First-principles data

According to MN15, CdHg₄MgTe₆ (P3m1) ((0001) biaxial strain, ε_∥ = +1.5%, ε_⊥ = 0) has a calculated lowest direct bandgap of 1.089 eV.
According to HSEsol, IrLaOSi (P4/nmm) (remark: doubtful) has a calculated lowest direct bandgap of 0.813 eV.
According to optB88-vdW, Cl₂HLa (P6₃/mmc) has a calculated lowest direct bandgap of 4.086 eV.
According to B3LYP, gamma-BrH₄N has a calculated lowest direct bandgap of 5.910 eV.
At the hybrid DFT (HSE06) level, BiCl₆MgTl (P312) (under biaxial strain of -2.4% in the (11-20) plane) shows a calculated lowest direct bandgap of 4.528 eV, a strain-induced change in total energy of 2.396 meV atom⁻¹ and an average in-plane stress (σ_xx + σ_yy)/2 (tensile > 0) of -0.501 GPa.
According to mTASK, chalcopyrite zinc germanium diarsenide (I-42d) has a calculated lowest direct bandgap of 1.108 eV. In the lab, it shows a band gap of 1.15 eV (chalcopyrite, at Γ).
At the HISS level, Sc2GaN3 (P3m1) shows a calculated lowest direct bandgap of 4.248 eV.
At the HISS level, Ga₄SSeTe₂ (R3m) shows a calculated lowest direct bandgap of 1.705 eV.
At the optB88-vdW level, delafossite YCuO2 (R-3m) (+2% uniaxial strain along [11-20]) shows a calculated lowest direct bandgap of 2.817 eV.
According to hybrid DFT (HSE06), Ba2BiNbO6 (C2/m) has a calculated lowest direct bandgap of 3.166 eV. When Ba2BiNbO6 (double perovskite, R-3) is measured, the smallest direct gap is 3.24 eV (film, UV-vis transmission and reflection).
At the r²SCANh level, AlIn₂N₄Sc (Amm2) (P = 15 GPa) shows a calculated lowest direct bandgap of 2.693 eV.
According to PBEsol+D3(BJ), CdSe₂Te₃Zn₄ (R3m) (remark: doubtful: the result may owe much to the strain of another method's geometry) has a calculated lowest direct bandgap of 0.484 eV.
At the hybrid DFT (HSE06) level, AuGe₂Li (P-6m2) shows a calculated lowest direct bandgap of 0.870 eV.
At the HSE06+D3(BJ) level, Hf₃PtSe₈ (P-3m1) (under biaxial strain of +1.6% in the (0001) plane) shows a calculated lowest direct bandgap of 1.382 eV, a strain-induced change in total energy of 5.945 meV atom⁻¹ and an average in-plane stress (σ_xx + σ_yy)/2 (tensile > 0) of 2.540 GPa.
At the DD-r²SCANH level, pyrochlore Sc2Si2O7 (Fd-3m) (at 4 GPa) shows a calculated lowest direct bandgap of 6.897 eV.
At the DFT (r2SCAN) level, Cd₄HgSSe₄ (R3m) (under biaxial strain of -0.8% in the (0001) plane) shows a calculated lowest direct bandgap of 0.493 eV.
At the GW (G0W0@HSE06) level, rock-salt lead(II) selenide (Fm-3m) (sheared by +2.25% between the [110] and [001] axes) shows a calculated lowest direct bandgap of 0.931 eV. Measurements on unstrained PbSe (rocksalt, Fm-3m) find a smallest direct gap of 0.29 eV (300 K, direct).
According to hybrid DFT (HSE06), As₃Ga₄P (Pmm2) has a calculated lowest direct bandgap of 1.644 eV. Experimentally, As3Ga4P (alloy, F-43m) has a band gap of 1.72 eV (film, photoluminescence).
At the DD-RSH-CAM level, Ag₂At₆InLi₃ (P31m) shows a calculated lowest direct bandgap of 3.786 eV.
According to r²SCAN+SOC, Br₂PSbSr₄ (I-4m2) has a calculated lowest direct bandgap of 1.461 eV.
According to mBJ, Al₂As₂BP (P3m1) (P = 6 GPa) has a calculated lowest direct bandgap of 1.109 eV.
According to hybrid DFT (HSE06), Mg2ZnO3 (Immm) has a calculated lowest direct bandgap of 5.355 eV.
According to hybrid DFT (HSE06), AsCdCl₆Tl (P312) has a calculated lowest direct bandgap of 3.972 eV.
According to DFT (r2SCAN), LiSbSr (P4/nmm) has a calculated lowest direct bandgap of 1.092 eV.
At the DFT-PBEsol level, cuprous nitrate (R-3c) shows a calculated lowest direct bandgap of 0.483 eV.
According to hybrid DFT (HSE06), CuInMg₂Se₄ (I-42m) has a calculated lowest direct bandgap of 1.873 eV.
At the r²SCAN0 level, Al₆AsN₅ (P31m) shows a calculated lowest direct bandgap of 5.076 eV.
According to hybrid DFT (HSE06), CsInSe (C2/m) has a calculated lowest direct bandgap of 1.795 eV.
According to HISS, AlNbO₆Pb₂ (Fm-3m) has a calculated lowest direct bandgap of 4.297 eV.
According to DFT (LDA), MgO₃Zn₂ (P3m1) ((0001) biaxial strain, ε_∥ = +4.5%, ε_⊥ = 0) has a calculated lowest direct bandgap of 1.078 eV. Experiment gives MgO3Zn2 (alloy, P63mc) a band gap of 3.99 eV (film, optical transmission).
At the r²SCAN+D3(BJ)-ATM level, GeHf₂O₈Ti (Cmm2) (lattice parameters set to Hf₂ZrTiO₈ values) shows a calculated lowest direct bandgap of 2.456 eV.
At the hybrid DFT (HSE06) level, Bi₄CdSr₄Zn (Cm) ((001) biaxial strain, ε_∥ = +3.6%, ε_⊥ = 0) shows a calculated lowest direct bandgap of 0.302 eV.